We ran r²SCAN+rVV10 on the (100) surface plane of TaNi4Ga (space group C2/m) (8.5 Å film) and found that its E_vac − E_F is 4.82 eV.

When the (11-20) surface plane of HfZrPd4In2 (space group P-6m2) (8.9 Å film) is calculated with PBEsol, the average DOS within approximately ±0.2 eV of the Fermi level is 0.720 states/eV per atom.

We ran PBEsol on the (11-20) surface plane of Cd4ZnSSe4 (space group R3m) (6.3 Å film) and found that its calculated direct band gap is 1.582 eV.

When Al4Ga4SeSTe10 (space group P1) is calculated with r²SCAN0 (remark: doubtful), the calculated electronic band gap is 1.76 eV.

When TaSe2 (space group R-3m) is calculated with vdW-DF2, the average DOS within approximately ±0.2 eV of the Fermi level is 0.699 states/eV per atom and the Fermi velocity averaged over the Fermi surface is 3.895 10⁵ m/s.

When ordered Ba0.75Sr0.25O (space group Amm2) is calculated with MACE-MPA-0 (machine-learned potential), the incompressibility is 50 GPa.

When Sn2GeSi (space group Ama2) is calculated with PBEsol (remark: without LO-TO splitting), the ω_max(Γ) is 357 1/cm.

When a neutral La vacancy (14-fold site) in La3Pt2Cu2Ge4 (space group Immm) (33-atom cell, from the pure elements) is calculated with r²SCAN+SOC (remark: doubtful: it includes the strain energy of another functional's geometry), the defect formation energy is 4.26 eV.

When Cs2AgAuCl2F4 (space group Fmmm) is calculated with HSE06 (remark: doubtful: two programs disagree under PBEsol), the average distance between each F atom and its closest neighbour is 2.033 angstrom and the average distance between each Cl atom and its closest neighbour is 2.295 angstrom.

When NaAsS2 (space group C2/c) is calculated with PBEsol, the volume per atom is 21.7 Å3/atom. When NaAsS2 (P21/c) is measured, the volume is 23.00 Å³/atom (diffraction).

We ran HISS on the (010) surface plane of YScO4 (space group Cm) (3.5 Å film) and found that its calculated direct band gap is 5.065 eV.

We ran HSE06 on K6InTe4Cl (space group P63mc) (remark: doubtful: it includes the strain energy of another functional's geometry) and found that its formation enthalpy is -1.25 eV per atom.

When the (010) surface plane of cadmium diarsenide (CdAs2) (space group Pna21) (8.5 Å film) is calculated with LDA, the E_vac − E_F is 4.95 eV.

We ran rev-vdW-DF2 on Pb2Sn6Se5S3 (space group Cm) and found that its mixing energy relative to PbSn3S4 and PbSn3Se4 in the Pm structure is 9.011 meV/atom.

We ran HSE06 on Va_Ir^{0} in IrCuO4 (space group I41md) (24-atom cell, from the pure elements) (remark: doubtful: it includes the strain energy of another functional's geometry) and found that its defect formation energy is 8.60 eV.

When Ru_Ga in rhombohedral perovskite lanthanum gallium oxide (1 in 8) is calculated with HSE06, the calculated E_LUMO − E_HOMO is 2.215 eV, the cell spin magnetic moment is 1 Bohr magnetons and the largest local spin magnetic moment μ_spin is 0.829 Bohr magnetons.

We ran r2SCAN on a neutral Mg vacancy (next to 8 Mg, 2 Sc and 2 Zr) in Mg3ScZr2 (space group C2/m) (36-atom cell, from the pure elements) and found that its defect formation energy is 1.52 eV.

When VCrFe (space group P4/nmm) is calculated with PBEsol, the average DOS within approximately ±0.2 eV of the Fermi level is 0.673 states/eV per atom, the spin polarization ratio near the Fermi energy is -1.03 % and the largest local spin magnetic moment μ_spin is 1.760 Bohr magnetons.

We ran r2SCAN on the (110) surface plane of Ni3ZnAl2 (space group P4/mmm) (8.1 Å film) and found that its surface energy γ is 1.74 J m-2.

When Cd_In in Ti4InN2S (space group P-6m2) (1 in 4) is calculated with PBEsol, the average DOS within approximately ±0.4 eV of the Fermi level is 0.466 states/eV per atom.

When Va_Pt^{0} (site 3 of 4) in Hf2TiPt9 (space group P4/mmm) (24-atom cell, from the pure elements) is calculated with r2SCAN, the defect formation energy is 2.28 eV.

We ran optPBE-vdW on the (001) surface plane of In2Te (space group C2/m) (6.2 Å film) and found that its E_vac − E_F is 3.80 eV.

We ran r2SCAN on the (11-20) surface of La4Te3S (space group R-3m) (6.5 Å film) and found that its E_vac − E_F is 2.58 eV.

We ran r2SCAN on Ga4Al3N7 (space group Imm2) and found that its volume per atom is 11.0 Å3/atom.